DFT results

| compound | symmetry | case | functional | remark | result | experiment |
|---|---|---|---|---|---|---|
| Pu2Mo3Si4 | P21/c, No. 14 | - | DFT (r2SCAN) | - | calculated band gap 0.0 eV | - |
| TaCoNi2 | Amm2, No. 38 | - | DFT (r2SCAN) | - | density 12.49 g/cm³; energy above competing phases 7 meV/atom; cohesive energy 5.75 eV/atom; states at Fermi level 0.24 per eV per atom | - |
| Na2InAlTe4 | I-4, No. 82 | - | DFT (r2SCAN) | - | density 4.02 g/cm³; cohesive energy 2.95 eV/atom | - |
| CsAgH2 | I4/mcm, No. 140 | - | DFT (r2SCAN) | - | density 4.34 g/cm³; energy above competing phases 18 meV/atom; cohesive energy 2.18 eV/atom | - |
| scheelite-type LiErF4 | - | - | DFT (r2SCAN) | - | density 5.99 g/cm³; energy above competing phases -16 meV/atom | density = 5.83 g/cm³ (scheelite) |
| YSc3(BO3)4 | R32 | - | DFT (r2SCAN) | - | volume 11 Å³/atom | - |
| TlNO3 | Pnma, No. 62 | - | r2SCAN+rVV10 | - | density 5.60 g/cm³; energy above competing phases 22 meV/atom; cohesive energy 3.76 eV/atom | TlNO3 (III, Pnma): density = 5.556 g/cm³ (single crystal) |
| CsAgFeF6 | C2/c, No. 15 | - | r2SCAN+U | - | density 4.42 g/cm³; energy above competing phases 2 meV/atom | - |
| Ba2MgAs2O6 | R-3m, No. 166 | - | hybrid DFT (HSE06) | - | calculated least direct gap 5.22 eV | - |
| CaPdTe | Pnma, No. 62 | - | DFT (PBE) | - | net magnetic moment 0.0 μB/atom | - |
| Cu2Se | Cmcm, No. 63 | - | DFT (r2SCAN) | - | volume 18 Å³/atom | Cu2Se (F-43m): volume = 16.60 Å³/atom (diffraction) |
| LaNi2SbO6 | P63/m | compare: mixture | DFT (PBEsol) | - | band gap in PBEsol 1.52 eV | - |
| Li3CuS2 | Ibam, No. 72 | - | r2SCAN+rVV10 | - | density 2.60 g/cm³; energy above competing phases 17 meV/atom; cohesive energy 3.70 eV/atom | - |
| N2O4 | C2/m, No. 12 | treated as non-magnetic | r2SCAN+rVV10 | - | volume 14 Å³/atom | N2O4 (P21/c): volume = 13.54 Å³/atom (228 K, diffraction) |
| sphalerite-type CuF | - | - | r2SCAN+rVV10 | - | formation energy -0.9 eV/atom | - |
| Ra2NiFeO6 | R-3m, No. 166 | - | DFT (r2SCAN) | - | volume 13 Å³/atom | - |
| Cu2Ni2PdF10 | P21/c, No. 14 | - | r2SCAN+U | - | volume 12 Å³/atom | - |
| LaBe2H7 | Cm | - | DFT (r2SCAN) | - | density 3.14 g/cm³; energy above competing phases -11 meV/atom; cohesive energy 3.13 eV/atom | - |
| Mg3Ru8Sn5 | Pm-3m, No. 221 | - | DFT (r2SCAN) | - | net magnetic moment 0.0 μB/atom | - |
| Lu3SeSF5 | R3m, No. 160 | - | G0W0@r2SCAN (with r2SCAN's spin-orbit coupling added) | - | calculated least direct gap by G0W0 with spin-orbit coupling 4.80 eV; calculated excess of the least direct gap over the band gap by G0W0 with spin-orbit coupling 1.03 eV | - |
| U5Sb4 | P63/mcm | - | r2SCAN+rVV10 | the magnetic order is undecided | largest atomic moment 3.18 μB; magnetisation 0.86 T; size of the spin polarisation at Fermi level 53 %; lead of parallel spins over the best other order 3 meV per magnetic atom | - |
| CdVF4 | Cmmm, No. 65 | - | r2SCAN+U | the magnetic order is undecided | largest atomic moment 2.28 μB; magnetisation 0.42 T; lead of parallel spins over the best other order 0.0 meV per magnetic atom | - |
| Tl2SrCl4 | P4/mmm, No. 123 | - | r2SCAN+rVV10 | - | volume 28 Å³/atom | - |
| HgCo2O4 | Fd-3m | - | DFT (r2SCAN) | - | density 8.53 g/cm³; energy above competing phases 39 meV/atom; cohesive energy 4.06 eV/atom | - |